First-principles data

| Formula | Symmetry | System | Functional | Remark | Result | lab value |
|---|---|---|---|---|---|---|
| WVS2Se2 | P-6m2 | +2% uniaxial strain along [1-100] | DFT (LDA) | - | average DOS within approximately ±0.2 eV of the Fermi level 0.566 states/eV per atom; maximum local spin moment 0.000 μB | - |
| MoCrO<sub>6</sub> | Amm2 | - | DFT-r2SCAN | - | longest Cr–neighbour distance in the first coordination sphere 1.772 angstrom | - |
| Ga<sub>2</sub>AsCl | Pmn2<sub>1</sub> | +2% biaxial strain parallel to (001) | DFT-PBEsol | - | m<sub>h</sub>* (harmonic average over directions) 0.413 m_e; strain energy per atom 2.182 meV/atom; average of the two in-plane principal stresses (tension taken as positive) 0.762 GPa | - |
| Ni<sub>9</sub>Al<sub>2</sub>Ge | P4/mmm | +1.5% biaxial strain parallel to (100) | DFT-r2SCAN | - | calculated E<sub>gap</sub> 0.0 eV | - |
| 1T-HfSe<sub>2</sub> | P-3m1 | - | DFT (LDA) | - | min. optical phonon freq. at Γ (imag. as negative) 95.59 cm-1 | - |
| Zr<sub>4</sub>HfO<sub>10</sub> | R-3m | at p = 12 GPa | DFT-PBEsol | - | length of lattice vector a 3.527 angstrom; lattice parameter c 43.20 angstrom; ρ 7.527 g/cc; avg. NN distance r<sub>NN</sub> 2.158 angstrom; minimum distance from Hf to its nearest neighbors 2.148 angstrom; longest Hf–neighbour distance in the first coordination sphere 2.157 angstrom | - |
| γ′-GaNi<sub>3</sub> | - | - | WC | - | average DOS within approximately ±0.2 eV of the Fermi level 0.975 states/eV per atom; average Fermi velocity 2.274 10⁵ m/s; spin polarization around the Fermi energy -35.59 %; maximum local spin moment 0.225 μB | - |
| Ta<sub>2</sub>B | I4/mcm | - | revTPSS | doubtful: it includes the strain energy of another functional's geometry | enthalpy of formation -0.6 eV atom⁻¹ | - |
| GaSe | - | two-dimensional (2D) nanosheet, in the GaTe lattice | DFT-PBEsol | - | calculated min. direct gap 0.895 eV | - |
| TiVO<sub>4</sub> | Cmmm | +0.8% biaxial strain parallel to (100) | DFT-PBE | - | net spin moment 0.2 Bohr magnetons per atom | - |
| CoTiO2Br2 | - | sheet, +2% uniaxial strain in its plane, at right angles to a shortest lattice vector | SevenNet-l3i5 (machine-learned potential) | - | strain energy per atom 3.051 meV/atom; in-plane uniaxial stress (+ tensile, − compressive) 2.185 N/m | - |
| MoSTe | R3m | at p = 2 GPa | DFT-PBE | doubtful: the gap is so narrow that the bands may be inverted | electron effective mass m* 0.53 m_e | - |
| cubic K2WAgF6 | Fm-3m, no. 225 | - | DFT-PBEsol | - | average DOS within approximately ±0.2 eV of the Fermi level 1.725 states/eV per atom | - |
| NaCrO<sub>2</sub> | C2/m | -1.5% biaxial strain parallel to (001) | DFT-PBEsol | - | volume per atom 10 Å³/atom | - |
| GaLuO<sub>3</sub> | R32 | - | DFT-PBEsol | - | m<sub>h</sub>* (harmonic average over directions) 1.942 m_e | - |
| cubic perovskite BaZrO<sub>3</sub> | - | at 8 GPa, starting from the P4mm structure | HSE06@PBE | - | calculated E<sub>gap</sub> 5.1 eV | BaZrO3 (perovskite, Pm-3m) at ambient pressure: band gap 5.0 eV (powder, optical spectroscopy) |
| Ba<sub>2</sub>SrTi<sub>3</sub>O<sub>9</sub> | Cmmm | [100] axis strained uniaxially by -1.2% | DFT-PBEsol | - | strain energy per atom 1.748 meV/atom; uniaxial tensile stress (negative in compression) -3.582 GPa | - |
| EuCo<sub>3</sub>Ni<sub>2</sub>P<sub>3</sub> | Cmcm | - | PBE+U | - | maximum local spin moment 6.680 μB | - |
| orthorhombic Ba2FeSnO6 | Pmmm, no. 47 | - | DFT-PBEsol | - | volume per atom 13 Å³/atom | - |
| K<sub>2</sub>S<sub>3</sub> | Pnma | - | DFT-PBEsol | - | volume per atom 26 Å³/atom | K2S3 (Cmc21): volume 27.08 Å³/atom (diffraction) |
| Al<sub>4</sub>PAs<sub>3</sub> | Amm2 | +2.25% biaxial strain parallel to (001) | GW (G₀W₀@PBEsol) | - | calculated min. direct gap 1.738 eV | - |
| AgF | Pm-3m | -1% biaxial strain parallel to (001) | DFT-PBE | doubtful | average DOS within approximately ±0.2 eV of the Fermi level 0.116 states/eV per atom | - |
| Mo3Mn20C6 | Fm-3m | - | DFT-PBE | - | length of lattice vector a 10.50 angstrom | - |
| CsCl-type CuZr | - | [110] axis strained uniaxially by -1% | SevenNet-0 (machine-learned potential) | - | strain energy per atom 0.205 meV/atom; uniaxial tensile stress (negative in compression) -0.374 GPa | - |
| Hf<sub>2</sub>ZrTiO<sub>8</sub> | I-42m | - | DFT-HSE06 | - | calculated E<sub>gap</sub> 5.1 eV | - |
| Mn11HgO16 | C2 | - | DFT-r2SCAN | - | net spin moment 0.2 Bohr magnetons per atom | - |
| ScY<sub>2</sub>AlO<sub>6</sub> | R3 | in the ScIn<sub>2</sub>AlO<sub>6</sub> lattice | DFT (LDA) | - | calculated min. direct gap 4.572 eV | - |
| MgSnO<sub>3</sub> | R32 | [11-20] axis strained uniaxially by +2.4% | PET-OMat-S (machine-learned potential) | - | volume per atom 12 Å³/atom | - |
| InGa<sub>3</sub>Al<sub>2</sub>N<sub>6</sub> | Cm | [010] axis strained uniaxially by +1% | DFT-PBEsol | - | longest Al–neighbour distance in the first coordination sphere 1.949 angstrom; average Poisson strain -0.254 % | - |
| beta-LiAl | Fd-3m | - | PET-OMAD-S (machine-learned potential) | - | modulus of rigidity (Hill average) 32.25 GPa; Young's modulus E in the Hill approximation 78.74 GPa; elastic tensor component C<sub>11</sub> 68.52 GPa; elastic tensor component C<sub>12</sub> 36.21 GPa; elastic tensor component C<sub>44</sub> 51.08 GPa; isotropic Poisson ratio (VRH) 0.221 | - |
| LiNbO3-type ZnTiO<sub>3</sub> | R3c | [1-100] axis strained uniaxially by +1.5% | optB88-vdW | - | calculated min. direct gap 2.880 eV | unstrained ZnTiO3 (R-3): band gap 3.1 eV |
| HfZrS4 | - | sheet, +2% uniaxial strain in its plane, at right angles to a shortest lattice vector | PET-OMAD-S (machine-learned potential) | - | strain energy per atom 3.234 meV/atom; in-plane uniaxial stress (+ tensile, − compressive) 1.361 N/m | - |